Calculations on Co (Fm-3m) with EAM (force field) yield a cell volume per atom of 11.3 Å³/atom. Measurements on it find a volume of 11.13 Å³/atom (291 K, diffraction).